DFT results

Within optB88-vdW, V3B4 (Immm, orthorhombic) (-1.6% biaxial strain in the (001) plane) is found to have a volume of 8 Å³ per atom. In the lab, unstrained V3B4 (Immm) shows a volume of 8.62 Å³/atom (295 K, diffraction).
thallium manganese fluoride (TlMnF3) (Pm-3m, cubic) (+2.25% uniaxial strain along [001]) was studied in TPSS, where its largest spin moment on one atom equals 4.489 μB. In the lab, unstrained TlMnF3 (cubic perovskite, Pm-3m) shows an ordered moment of 4.9 μB (for Mn, 4.2 K, neutron diffraction).
kesterite copper zinc tin sulfide was studied in PBEsol, where its lattice constant a equals 5.382 Å, its lattice constant c equals 10.77 Å, its density equals 4.678 g/cm³, its mean distance to the nearest neighbour equals 2.306 Å, its shortest distance from Cu to its first shell of neighbours equals 2.280 Å and its longest distance from Cu to its first shell of neighbours equals 2.282 Å. Experimentally, it has a = 5.424, c = 10.861 Å (kesterite) and a density of 4.56 g/cm³ (kesterite).
A 2D form of stannous oxide (SnO) was studied in r2SCAN, where its electron affinity equals 2.3 eV.
niobium(V) oxide (Nb2O5) (Pbam, orthorhombic) (+1% uniaxial strain along [010], other dimensions held) was studied in PBEsol, where its static dielectric constant equals 19. Experimentally, unstrained Nb2O5 (amorphous) has a static permittivity of 41.4 (ac value).
beta-MoSi2 (P6222) was studied in PBEsol, where its bulk modulus equals 222 GPa. Measurements on MoSi2 (I4/mmm) find a bulk modulus of 210 GPa.
W2CoAl5 (P4/mmm) was studied in PBEsol, where its net magnetic moment equals 0.2 μB per atom.
cubic cadmium telluride was studied in PBEsol (remark: without LO-TO splitting), where its highest zone-center phonon frequency equals 142 cm⁻¹. In the lab, CdTe (F-43m) shows a highest zone-centre phonon of 141 cm⁻¹ (Raman scattering).
Ag2CO3 (P-1) (on the lattice of Na2CO3) was studied in PBE, where its mean electron effective mass equals 0.54 electron masses.
Within PBEsol, Ba4Mg2P3Cl3 (C2/m) is found to have a volume of 31 Å³ per atom.
Within rigid-ion Morse (force field), ordered Mg0.25Zn0.75O (Amm2, orthorhombic) (-3% uniaxial strain along [010]) is found to have an energy relative to the unstrained cell of 3.428 meV/atom and a uniaxial stress, positive in tension of -2.838 GPa.
MnFeCoNi (Pmm2, orthorhombic) (+1.6% biaxial strain in the (001) plane) was studied in PET-OMat-S (machine-learned potential), where its energy relative to the unstrained cell equals 5.538 meV/atom and its mean in-plane stress, positive in tension equals 5.184 GPa.
Within r2SCAN, Ge2ZrTiO6 (P4mm, tetragonal) is found to have a hole mass (harmonic mean over directions) of 0.713 m_e.
Within HSE06, Pb3Ti2SiO9 (P4/mmm, tetragonal) (at 10 GPa) is found to have a calculated smallest direct gap of 2.143 eV.
SnGe4SiN8 (C2/m, monoclinic) (-1.2% biaxial strain in the (010) plane) was studied in HSE06@PBE, where its calculated band gap equals 2.7 eV.
Within GFN1-xTB (tight binding), hcp copper (P63/mmc, hexagonal) (+1.6% biaxial strain in the (0001) plane) (remark: without LO-TO splitting) is found to have a highest zone-center phonon frequency of 152 cm⁻¹.
GaBNP (P3m1) was studied in r2SCAN (remark: without LO-TO splitting), where its highest zone-center phonon frequency equals 868 cm⁻¹.
Within rSCAN, Al2CS (P3m1, trigonal) is found to have a hole mass (harmonic mean over directions) of 0.551 m_e.
Within PBE, aluminum oxide (Al2O3) (R3m, rhombohedral) (+2.4% uniaxial strain along [0001]) is found to have a volume of 9 Å³ per atom. Experimentally, unstrained Al2O3 (R-3c) has a volume of 8.47 Å³/atom (diffraction).
Within PBEsol, ordered Hf0.5Ti0.5Si (Cmmm, orthorhombic) is found to have a volume of 16 Å³ per atom.
In4Se3S (P3m1) was studied in PBEsol+D3, where its formation energy equals -0.5 eV per atom.
Within r2SCAN, ZrP2S6 (Fdd2, orthorhombic) is found to have a volume of 28 Å³ per atom.
zinc-blende ZnSe (F-43m) was studied in LDA, where its volume equals 22 Å³ per atom. Experiment gives ZnSe (F-43m) a volume of 22.76 Å³/atom (diffraction).
2H-SnS2 (P-3m1) (+1% uniaxial strain along [1-100], other dimensions held) was studied in HSE06, where its calculated band gap equals 1.8 eV. In the lab, unstrained SnS2 (CdI2 type, berndtite, P-3m1) shows a band gap of 2.2 eV.